GGA-PBEsol gives Y3Li2Ag (P4/mmm) (remark: without LO-TO splitting) a top zone-centre optical mode of 334 cm^-1. HSE gives NbCoNiSi$_{2}$ (I$\bar{4}$m2) (remark: doubtful; without LO-TO splitting) a top zone-centre optical mode of 550 cm^-1. HSE gives Sc$_{3}$As$_{2}$S (P$\bar{3}$m1) (biaxially strained by +3.6% in the (0001) plane, cell otherwise fixed) (remark: without LO-TO splitting) a top zone-centre optical mode of 256 cm^-1. HSE gives Heusler Co$_{2}$MnGa (remark: doubtful; without LO-TO splitting) a top zone-centre optical mode of 254 cm^-1. Experiment gives Co2MnGa (Fm-3m) a highest zone-centre phonon of 260 cm⁻¹ (film, room-temperature infrared reflectance and transmittance). SevenNet-0 (machine-learned potential) gives Zr$_{2}$WSi$_{6}$ (C222) (at the lattice parameters of Ta$_{2}$WSi$_{6}$) (remark: without LO-TO splitting) a top zone-centre optical mode of 425 cm^-1. GGA-PBEsol predicts that ordered Sc$_{0.2}$In$_{0.8}$N (I4/m) (remark: without LO-TO splitting) has a top zone-centre optical mode of 502 cm^-1. GGA-PBEsol predicts that ordered Ga$_{0.5}$Al$_{0.5}$P$_{0.375}$As$_{0.625}$ (Cm) (remark: without LO-TO splitting) has a top zone-centre optical mode of 427 cm^-1. GGA-PBEsol predicts that CoZn (Pm$\bar{3}$m) (remark: without LO-TO splitting) has a top zone-centre optical mode of 276 cm^-1. SevenNet-l3i5 (machine-learned potential) gives Sr$_{2}$In$_{2}$O$_{2}$Te$_{3}$ (C2/m) (remark: without LO-TO splitting) a top zone-centre optical mode of 474 cm^-1. GGA-PBEsol predicts that Cs$_{2}$KOCl (P4/mmm) (remark: without LO-TO splitting) has a top zone-centre optical mode of 259 cm^-1. r²SCAN predicts that Li$_{2}$Ba$_{2}$ZrS$_{5}$ (C2/m) (remark: without LO-TO splitting) has a top zone-centre optical mode of 454 cm^-1. GGA-PBEsol gives GaAlPN (P3m1) (remark: without LO-TO splitting) a top zone-centre optical mode of 659 cm^-1. DFT-LDA gives TaIr (P4/mmm) (+0.5% uniaxial strain along [100]) (remark: without LO-TO splitting) a top zone-centre optical mode of 186 cm^-1. r²SCAN predicts that La$_{3}$Tl$_{3}$S$_{3}$TeSe$_{2}$ (Cm) (applied [100]–[010] shear of +1.8%) (remark: without LO-TO splitting) has a top zone-centre optical mode of 223 cm^-1. GGA-PBEsol gives ordered Hf$_{0.25}$Zr$_{0.75}$Au$_{2}$ (Immm) (remark: without LO-TO splitting) a top zone-centre optical mode of 203 cm^-1. r²SCAN gives Sc4Au3In (R-3m) (at 3 GPa) (remark: without LO-TO splitting) a top zone-centre optical mode of 230 cm^-1.